## orthorhombic PtFeLaB<sub>2</sub> (F222)
HSEsol results
theoretical energy band gap: 0.00 eV

## Ti3MoCo2SiGe2 (Pm)
r2SCAN+rVV10 results
volume per atom: 13.9 A^3/atom

## C54 TiSi<sub>2</sub> (Fddd)
r²SCAN results
cell parameter a: 4.779 Å
cell parameter along the b axis: 8.225 Å
unit-cell edge length c: 8.523 Å
expt.: a = 4.8, b = 8.268, c = 8.552 Å (diffraction, on the paper's own axes)

## Al5PAsSb3 (Imm2)
r2SCAN+D3(BJ)+SOC results
remark: doubtful: it includes the strain energy of another functional's geometry
heat of formation: -0.35 eV atom⁻¹

## monoclinic Bi<sub>2</sub>Sn<sub>2</sub>Au<sub>3</sub> (C2/m), (110) face, thickness t = 12.1 Å
r2SCAN+SOC results
workfunction: 4.44 eV

## ScTiCo2 (P4/mmm), (110) surface, 6.3 Å film
DFT-LDA results
density of states within about 0.2 eV of the Fermi energy: 0.858 states/eV per atom
maximum site-projected spin moment: 0.000 Bohr magnetons

## tetragonal In<sub>2</sub>Ti<sub>4</sub>C (I4<sub>1</sub>/amd), (001) face, thickness t = 19.1 Å
r²SCAN results
mean nearest-neighbour (NN) spacing: 2.338 Å
distance between the top and bottom atomic planes of the slab: 17.20 Å
minimum atomic pair distance r<sub>min</sub>: 2.057 Å

## cubic MnMoNbTa (F-43m)
GGA-PBEsol results
volume per atom: 15.2 A^3/atom

## monoclinic CdZnBaCs<sub>2</sub>S<sub>4</sub> (Cm)
PET-OMat-S (machine-learned potential) results
compression modulus: 18 GPa

## rhombohedral InK<sub>2</sub>CsCl<sub>6</sub> (R3)
DFT-LDA results
theoretical width of the largest electronic gap close to E<sub>F</sub>: 3.472 eV
theoretical E<sub>gap</sub> (HOMO-LUMO): 3.472 eV

## orthorhombic V<sub>3</sub>SrO<sub>7</sub> (Pmmn)
WC results
theoretical E<sub>gap</sub> (HOMO-LUMO): 0.733 eV

## Ag2CuInS4 (I-4)
PET-OMAD-S (machine-learned potential) results
elastic modulus C<sub>44</sub>: 16.56 GPa
Voigt-Reuss-Hill Poisson ratio ν<sub>VRH</sub>: 0.431

## BaGa2Te4 (Cccm)
GGA-PBEsol results
polycrystalline transverse sound velocity: 1.582 km s⁻¹
θ<sub>D</sub> from the mean sound velocity: 161.6 K

## orthorhombic WNb<sub>5</sub> (Cmmm), neutral V<sub>Nb</sub> (next to 8 Nb), tungsten-rich, 24 atoms/cell
HSE results
remark: doubtful: it includes the strain energy of another functional's geometry
E<sub>f</sub>: 3.14 eV

## triclinic ordered VNi<sub>4</sub>Al<sub>0.5</sub>Ga<sub>0.5</sub> (P-1)
PET-OMat-S (machine-learned potential) results
volume per atom: 11.5 A^3/atom

## rhombohedral ordered Hf<sub>0.25</sub>Zr<sub>0.75</sub>Se<sub>2</sub> (R-3m), neutral Li<sub>i</sub>, 24-site supercell, all Δμ = 0 relative to the elemental phases
HSE06+D3(BJ) results
remark: doubtful: it includes the strain energy of another functional's geometry
E<sub>f</sub>: -1.93 eV

## cubic Zn<sub>4</sub>PdY (F-43m), Zr<sub>Y</sub>, on 1 of 4 sublattice sites
vdW-DF-cx results
density of states within about 0.4 eV of the Fermi energy: 0.534 states/eV per atom

## tetragonal In<sub>2</sub>Pt (I4/mcm)
r²SCAN results
heat of formation: -0.48 eV atom⁻¹

## monoclinic Sn<sub>3</sub>Mn<sub>2</sub>O<sub>8</sub> (C2/m), N<sub>O</sub> (next to 3 Sn), on 1 of 16 sublattice sites
GGA-PBEsol results
density of states within about 0.4 eV of the Fermi energy: 0.114 states/eV per atom
degree of spin polarisation around E<sub>F</sub>: 98.01 %
net spin magnetisation per cell: 19 Bohr magnetons
maximum site-projected spin moment: 4.057 Bohr magnetons

## monoclinic CoCa<sub>5</sub>O<sub>6</sub> (C2/m), neutral V<sub>Ca</sub> (site 1 of 3), 36-atom simulation cell
SOGGA11 results
net spin magnetisation per cell: 11 Bohr magnetons
maximum site-projected spin moment: 2.872 Bohr magnetons

## NbMoS2Se2 (P-6m2), W substituting for Mo, 1 in 4
TPSS results
remark: doubtful: the cells may differ in a second way, such as a distortion that only some of them made, so their differences needn't come from the stated change
density of states within about 0.4 eV of the Fermi energy: 0.470 states/eV per atom

## trigonal Al<sub>2</sub>Ga<sub>3</sub>InN<sub>6</sub> (P31m), O<sub>N</sub> (next to 1 Al and 3 Ga), on 1 of 18 sublattice sites
r2SCAN+D4 results
remark: doubtful: it includes the strain energy of another functional's geometry
substitution energy: -0.64 eV

## monoclinic SnCuSbSe<sub>3</sub> (P2<sub>1</sub>/m), (001) face, thickness t = 8.7 Å
GGA-PBEsol results
IP: 4.58 eV

## stibnite Sb<sub>2</sub>S<sub>3</sub> (Pnma), Pd<sub>Sb</sub> (5-fold site), on 1 of 16 sublattice sites
r²SCAN results
theoretical width of the largest electronic gap close to E<sub>F</sub>: 0.657 eV
theoretical E<sub>gap</sub> (HOMO-LUMO): 0.657 eV
expt.: undoped Sb2S3 (antimonite, Pnma): band gap = 1.7 eV

## MgCd2O3 (Cc)
HSE results
minimum atomic pair distance r<sub>min</sub>: 1.968 Å

## monoclinic Al<sub>6</sub>Ni<sub>2</sub>Pt<sub>3</sub>Co (C2/m), Ga<sub>Al</sub> (next to 2 Co, 2 Ni and 4 Pt), on 1 of 12 sublattice sites
r²SCAN results
remark: not the ground state
substitution energy: 0.88 eV

## cubic InP (F-43m), Ru<sub>In</sub>, on 1 of 16 sublattice sites
r²SCAN results
substitution energy: 1.84 eV

## cubic ordered In<sub>0.75</sub>Ga<sub>0.25</sub>Bi (P-43m), Zn<sub>Ga</sub>, on 1 of 4 sublattice sites
GGA-PBEsol results
substitution energy: 0.17 eV

## cubic Bi<sub>5</sub>S<sub>8</sub> (F-43m), P<sub>S</sub> (3-fold site), on 1 of 16 sublattice sites
GGA-PBEsol results
density of states within about 0.4 eV of the Fermi energy: 0.373 states/eV per atom

## tetradymite-type Bi<sub>2</sub>Se<sub>2</sub>Te, Ge<sub>Te</sub>, on 1 of 7 sublattice sites
DFT-LDA results
substitution energy: 2.03 eV

## Fe3RhCo2 (P4/mmm), (110) surface, 8.1 Å film
HISS results
workfunction: 4.72 eV

## tetragonal Pd<sub>4</sub>VTa<sub>3</sub> (I4mm)
r²SCAN results
volume per atom: 15.9 A^3/atom